FeNi3B4 [Amm2], (010)-oriented surface, 5.7 Å thick layer
functional: DFT (r2SCAN)
calculated bandgap energy: 0.00 eV

Ge-I
functional: r²SCAN+D3(BJ)
calculated bandgap energy: 0.39 eV

BN [F-43m], (110) surface, 11.5 Å film
functional: HSEsol
calculated bandgap energy: 3.84 eV
experiment: bulk BN (zincblende, F-43m): band gap = 6.4 eV (300 K)

Ta3Ge5Si [C2], (001)-oriented surface, 13.5 Å thick layer
functional: DFT (r2SCAN)
calculated bandgap energy: 0.00 eV

BiSb3SeTe5 [Cm], (010)-oriented surface, 4.3 Å thick layer
functional: DFT-PBE
calculated bandgap energy: 1.50 eV

TaSi2, (0001) film, about 11 Å thick, with Ti for the outermost Ta
functional: r²SCAN+SOC
calculated bandgap energy: 0.00 eV

Sc2InN3 [P-3m1], (10-10)-oriented surface, 5.6 Å thick layer
functional: DFT-PBEsol
calculated bandgap energy: 0.47 eV

B3 AlAs, (110)-oriented surface, 22.3 Å thick layer
functional: DFT-PBE
calculated bandgap energy: 0.99 eV
experiment: bulk AlAs (F-43m): band gap = 2.2 eV (298 K)

Ga2O3, (0001) film, about 9 Å thick, with Y for the outermost Ga
functional: HSE06@PBE
calculated bandgap energy: 2.93 eV

Ti3S4 [P63/m], (0001) surface, 6.7 Å film
functional: DFT-PBE
calculated bandgap energy: 0.00 eV

B3NP2 [Imm2]
functional: hybrid DFT (HSE06)
calculated bandgap energy: 1.51 eV

ordered GeS0.5Te0.5 [Cm], (010)-oriented surface, 4.0 Å thick layer
functional: HSE06@PBE
calculated bandgap energy: 1.50 eV

Al2GaAs3 [Cmc21]
functional: DFT-PBE
calculated bandgap energy: 1.27 eV

ordered Si0.5Ge0.5C [P4/mmm]
functional: DFT-PBE
calculated bandgap energy: 0.00 eV

SiO2 [C2221], (110)-oriented surface, 8.8 Å thick layer
functional: HSE06@PBE
calculated bandgap energy: 4.66 eV
experiment: bulk SiO2 (amorphous, fused silica): band gap = 9.0 eV (298 K)

SnO2 [P3221], (0001)-oriented surface, 10.4 Å thick layer
functional: HSE06@PBE
calculated bandgap energy: 3.34 eV
experiment: bulk SnO2 (P42/mnm): band gap = 3.5 eV (approximate)

Ga2AlP3, (010) film, about 12 Å thick ({110} on the underlying cubic axes)
functional: HSE06@PBE
calculated bandgap energy: 1.87 eV

HfMoN2 [Pnnm], (100)-oriented surface, 7.5 Å thick layer
functional: DFT (LDA)
calculated bandgap energy: 0.00 eV

ordered W0.5Mo0.5SeTe, atomically thin sheet
functional: HSE06@PBE
calculated bandgap energy: 1.71 eV

NaLi3PbO4 [P-1]
functional: HSE06@PBE
calculated bandgap energy: 2.79 eV

ordered Ga0.75Al0.25P0.5As0.5 [Cm], (010)-oriented surface, 7.9 Å thick layer
functional: HSE06@PBE
calculated bandgap energy: 1.78 eV

HfWO5 [Pm]
functional: DFT-PBEsol
calculated bandgap energy: 1.50 eV

1T-HfS2 [P-3m1], atomically thin sheet, 5 monolayers
functional: PBE+D3(BJ)
calculated bandgap energy: 0.99 eV
experiment: bulk HfS2 (1T octahedral layered, P-3m1): band gap = 1.96 eV

IrCuAl4 [I422], (100) surface, 9.1 Å film
functional: DFT (LDA)
calculated bandgap energy: 0.00 eV